According to LDA, TiMoCu (No. 129) (remark: doubtful: it includes the strain energy of another functional's geometry) has a formation enthalpy of -0.17 eV atom⁻¹.

At the PBEsol level, Rb2TaF2Br4 (C2/m) shows a formation enthalpy of -1.98 eV atom⁻¹.

In the lab, Ti5Si4 (P41212) shows a formation enthalpy of -707 kJ/mol, or -0.814 eV/atom (direct reaction calorimetry). At the N12 level, Ti5Si4 (P41212) (remark: doubtful: it includes the strain energy of another functional's geometry) shows a formation enthalpy of -1.04 eV atom⁻¹.

According to HSE06, HfTa2N (No. 129) (remark: doubtful: it includes the strain energy of another functional's geometry) has a formation enthalpy of -0.87 eV atom⁻¹.

According to MACE-MPA-0 (machine-learned potential), CaBiO3 (P21/c) has a formation enthalpy of -2.01 eV atom⁻¹.

At the rVV10 level, a nanosheet of Ti2MnTe6 (No. 12) (1L nanosheet) shows a formation enthalpy of -0.36 eV atom⁻¹.

According to AM05, Ag2AlGaTe4 (I-4) (remark: doubtful: it includes the strain energy of another functional's geometry) has a formation enthalpy of -0.26 eV atom⁻¹.

According to PET-OMat-S (machine-learned potential), MnCr3Co4Ge4 (C2/m) has a formation enthalpy of -0.13 eV atom⁻¹.

At the r²SCAN+SOC level, Sc3RhAu2 (No. 123) shows a formation enthalpy of -0.95 eV atom⁻¹.

According to r²SCAN+rVV10, PbBi2Te3Se (No. 6) has a formation enthalpy of -0.36 eV atom⁻¹.

According to TM, orthorhombic LaGaO3 (Pnma) (remark: doubtful: it includes the strain energy of another functional's geometry) has a formation enthalpy of -2.85 eV atom⁻¹.

According to HSE06, RuPt5 (No. 38) (remark: doubtful: it includes the strain energy of another functional's geometry) has a formation enthalpy of 0.12 eV atom⁻¹.

At the LDA level, Sn3Pb5S2Se4Te2 (I4/mmm) (remark: doubtful: it includes the strain energy of another functional's geometry) shows a formation enthalpy of -0.41 eV atom⁻¹.

According to HSE06, Co2CrS4 (No. 111) (remark: doubtful: it includes the strain energy of another functional's geometry) has a formation enthalpy of -0.45 eV atom⁻¹.

According to PET-OMat-S (machine-learned potential), Sr2AlGeAs (No. 11) has a formation enthalpy of -0.69 eV atom⁻¹.

At the r2SCAN level, NaBeP (No. 129) shows a formation enthalpy of -0.56 eV atom⁻¹.

At the r²SCAN+SOC level, HfZrAsP (P-3m1) (remark: doubtful: it includes the strain energy of another functional's geometry) shows a formation enthalpy of -1.43 eV atom⁻¹.

At the r²SCAN+SOC level, ZrW2 (P63/mmc) shows a formation enthalpy of -0.09 eV atom⁻¹.

According to vdW-DF, a nanosheet of Mo3S5Te (No. 8) (1L nanosheet) (remark: doubtful: it includes the strain energy of another functional's geometry) has a formation enthalpy of -0.74 eV atom⁻¹.

At the SevenNet-0+D3(BJ) (machine-learned potential) level, YSc2Ag3S6 (P31m) shows a formation enthalpy of -1.36 eV atom⁻¹.

At the r²SCAN+SOC level, ordered LaGa0.5Al2.5 (No. 38) (remark: doubtful: it includes the strain energy of another functional's geometry) shows a formation enthalpy of -0.52 eV atom⁻¹.

At the r²SCAN+rVV10 level, HfTe5 (No. 8) (remark: doubtful: it includes the strain energy of another functional's geometry) shows a formation enthalpy of -0.46 eV atom⁻¹.

According to PET-OMat-S (machine-learned potential), TbAgTe2 (P-421m) (remark: not the ground state) has a formation enthalpy of -0.93 eV atom⁻¹.

According to r2SCAN, Fr2PoCl4Br2 (No. 139) has a formation enthalpy of -1.53 eV atom⁻¹.

According to PET-OMat-S (machine-learned potential), RuNi3Ge2 (No. 26) has a formation enthalpy of -0.25 eV atom⁻¹.

At the PET-OMat-S (machine-learned potential) level, Ni8InAu3Zn4 (No. 71) shows a formation enthalpy of -0.12 eV atom⁻¹.

According to HSE06, La2GaTe (No. 166) (remark: doubtful: it includes the strain energy of another functional's geometry) has a formation enthalpy of -1.19 eV atom⁻¹.

At the TM level, Pt4Ag (No. 12) (remark: doubtful: it includes the strain energy of another functional's geometry) shows a formation enthalpy of 0.03 eV atom⁻¹.

At the r2SCAN level, Co3NiCu3 (No. 160) shows a formation enthalpy of 0.07 eV atom⁻¹.

At the HSE06 level, NiGe (No. 129) (remark: doubtful: it includes the strain energy of another functional's geometry) shows a formation enthalpy of -0.24 eV atom⁻¹.

According to vdW-DF3-opt1, KTlS (No. 11) (remark: doubtful: it includes the strain energy of another functional's geometry) has a formation enthalpy of -0.83 eV atom⁻¹.

According to PET-OMAD-S (machine-learned potential), Mg4La2AuAg (No. 38) has a formation enthalpy of -0.34 eV atom⁻¹.